Computed values

## tetragonal ordered Sr0.5Ca0.5RuO3 in I-42m, at 12 GPa
vdW-DF results
magnetic moment per atom: 0.32 Bohr magnetons per atom

## monoclinic MnFe2 in C2/m, -1.5% uniaxial strain along [100]
vdW-DF-cx results
remark: doubtful
magnetic moment per atom: 0.00 Bohr magnetons per atom

## hexagonal Ti2NiAl3 in P63/mmc
PBE results
magnetic moment per atom: 0.00 Bohr magnetons per atom

## tetragonal CsCuVN2 in P-4m2
r²SCAN results
remark: doubtful
magnetic moment per atom: 0.19 Bohr magnetons per atom

## tetragonal Ba2RuSnO6 in P4/mmm, +1% biaxial strain in the (001) plane, other dimensions held
PBEsol results
remark: doubtful
magnetic moment per atom: 0.15 Bohr magnetons per atom

## kieserite-type H2CoSeO5
RPBE+U results
magnetic moment per atom: 0.33 Bohr magnetons per atom

## tetragonal VNbO4 in I-4m2, spins alternating (001) planes
PBEsol results
magnetic moment per atom: 0.00 Bohr magnetons per atom

## orthorhombic MnFe2Co in Immm
PBE results
magnetic moment per atom: 1.99 Bohr magnetons per atom

## orthorhombic CoAg3 in Pmm2
WC results
magnetic moment per atom: 0.42 Bohr magnetons per atom

## monoclinic TiRuO4 in P21/c, at 2.5 GPa
PBE results
magnetic moment per atom: 0.09 Bohr magnetons per atom

## tetragonal Pb2TiMnO6 in P4/mmm
LDA results
magnetic moment per atom: 0.30 Bohr magnetons per atom

## NbCrN2 in P4/mmm, on the lattice of NbVN2
PBEsol results
magnetic moment per atom: 0.58 Bohr magnetons per atom

## cubic KLaHfFeO6 in F-43m
vdW-DF-C09 results
magnetic moment per atom: 0.20 Bohr magnetons per atom

## tetragonal FePt3 in P4/mmm, at 3 GPa
RPBE results
magnetic moment per atom: 0.00 Bohr magnetons per atom
observed: Fe0.25Pt0.75 (alloy, Fm-3m) at ambient pressure: saturation moment per atom 0.94 μB (4.2 K, magnetization)

## monoclinic CoNiO2 in C2/m
PBEsol results
magnetic moment per atom: 0.00 Bohr magnetons per atom

## hexagonal Co2Cu3Al3 in P-6m2, on the lattice of Rh2Cu3Al3
PBEsol results
magnetic moment per atom: 0.08 Bohr magnetons per atom